Calculations on HfVSe2Te2 [P3m1, no. 156] (at p = 1.5 GPa) with DFT (LDA) yield a near-Fermi-level density of states (DOS, window half-width ≈ 0.2 eV) of 0.540 states/eV per atom, a spin polarisation in the vicinity of the Fermi level of 61.99 % and a largest single-site spin moment (m_max) of 1.428 μB.
As measured, PrAg2In (Fm-3m) has a volume of 22.13 Å³/atom (diffraction). With DFT (PBEsol), we obtain for L21 PrAg2In (remark: not the ground state) a mean atomic volume of 22 Å3/atom.
With LMBJ, we obtain for Na2ZnSnSe4 [I-42m] (at 1 GPa) (remark: doubtful) an electron effective mass of 0.60 m0.
Calculations on chromium sesquioxide (Cr2O3) [Immm, no. 71] (magnetic moments in a 120° spiral) with hybrid DFT (HSE06) yield a total magnetic moment per atom of 0.0 μ_B/atom.
With hybrid DFT (HSE06), we obtain for ferberite (FeWO4) [P2/c] a total magnetic moment per atom of 0.7 μ_B/atom.
Calculations on Ru5Ir2Ni [R-3m] (on the lattice of Ru5Co2Ni) with DFT (r2SCAN) yield an average distance from each atom to its closest neighbor of 2.422 Å and a ⟨d⟩ from the Ir site to its 3 NNs of 2.432 Å.
With MACE-MPA-0 (machine-learned potential), we obtain for LiCuIn2Se4 [I-42m, no. 121] a mean atomic volume of 26 Å3/atom.
With RPA@PBEsol, we obtain for TiCo2Ni [I-4m2, no. 119] (remark: doubtful: it includes the strain energy of another functional's geometry) a heat of formation of -0.2 eV/atom.
With WC, we obtain for KAlSe2 [I-42d, no. 122] (at p = 6 GPa) a computed lowest direct band-gap energy E_dir of 2.664 eV.
Calculations on CaBiSeS [R3m] with PET-OMat-S (machine-learned potential) yield a mean atomic volume of 27 Å3/atom.
Calculations on Cs3AsO2S2 [Imm2, no. 44] with DFT (PBEsol) yield a ρ of 3.787 g/cm3, an average distance from each atom to its closest neighbor of 2.361 Å, a unit-cell parameter a of 6.815 Å, a unit-cell parameter b of 10.40 Å, a c-axis lattice parameter of 7.052 Å and a ⟨d⟩ from the As site to its 2 NNs of 1.714 Å.
Calculations on α-N [Pa-3] (+1.5% shear strain between [001] and [110]) with rev-vdW-DF2 yield an electron effective mass of 1.79 m0.
With r²SCAN+D3(BJ), we obtain for LiYI4 [P-1, no. 2] an electron effective mass of 1.13 m0.
Calculations on PtCoAl [P-62m, no. 189] with MACE-MPA-0 (machine-learned potential) yield a heat of formation of -0.4 eV/atom.
Calculations on PtPd2NiGe4 [Pm, no. 6] with PET-OMat-S (machine-learned potential) yield a heat of formation of -0.4 eV/atom.
With HSEsol+SOC, we obtain for Na3ClBr2 [P-3m1] a Debye temperature from elastic constants of 244.3 K.
With PET-MAD-S 1.6 (machine-learned potential), we obtain for AgInSn5 [P4/mmm, no. 123] a mean atomic volume of 27 Å3/atom.
Calculations on Ba2TlVO6 [R-3, no. 148] (at the lattice parameters of Ba2TlNbO6) with hybrid DFT (HSE06) (remark: doubtful) yield an elastic stiffness constant C33 of 183.5 GPa, an elastic stiffness constant C44 of 42.66 GPa, a Poisson's ratio (Voigt–Reuss–Hill average) of 0.300, a longitudinal sound speed in the polycrystalline material of 4.850 km/s, an aggregate shear-wave velocity V_S of 2.591 km/s and a Debye temperature from elastic constants of 351.1 K.
With SOGGA, we obtain for NaAuTe2 [C2/m] (-1% biaxial strain in the (001) plane) a mean atomic volume of 30 Å3/atom.
Calculations on MgAg2SnSe4 [I-42m, no. 121] ((110) plane strained biaxially by -0.75%) with PET-OMAD-S (machine-learned potential) yield a strain energy per atom of 0.581 meV per atom and a mean biaxial stress (tension positive) of -0.490 GPa.
Calculations on C6H10O3 [P32, no. 145] (at p = 4 GPa) with DD-r²SCANH yield a computed E_g of 8.4 eV.
Calculations on calcium ferrite-type NaTi2O4 with DFT (r2SCAN) yield a near-Fermi-level density of states (DOS, window half-width ≈ 0.4 eV) of 0.326 states/eV per atom, a spin polarisation in the vicinity of the Fermi level of 77.83 % and a largest single-site spin moment (m_max) of 0.472 μB.
Calculations on Hf2Sn [P63/mmc, no. 194] with SevenNet-0 (machine-learned potential) yield a G_VRH of 17.31 GPa, a Hill-averaged Young's modulus of 49.37 GPa, an elastic stiffness constant C11 of 137.4 GPa, an elastic stiffness constant C12 of 117.6 GPa, an elastic stiffness constant C13 of 76.98 GPa and an elastic stiffness constant C33 of 184.8 GPa.
Calculations on C26H18N4Ni [Cmc21, no. 36] (at p = 6 GPa) with DFT (LDA) yield a hole effective mass (harmonic mean over directions) of 1.430 m0.